| Crystal | Symmetry | System | Method | Calculated band gap [eV] | experimental value |
|---|---|---|---|---|---|
| ordered Sc0.5In0.5N | R-3m | pressurized to 12 GPa | PBE0 | 3.90 | - |
| bismuth tantalate | Cmmm | - | GGA-PBE | 1.74 | BiTaO4 (P-1): band gap = 3.06 eV (powder, UV-vis diffuse reflectance) |
| K2PtBr4 | P4/mmm | - | B3LYP | 3.14 | - |
| TiPtSi2 | Pmmm | under uniaxial strain of -3.6% in the [010] direction | GGA-PBEsol | 0.00 | - |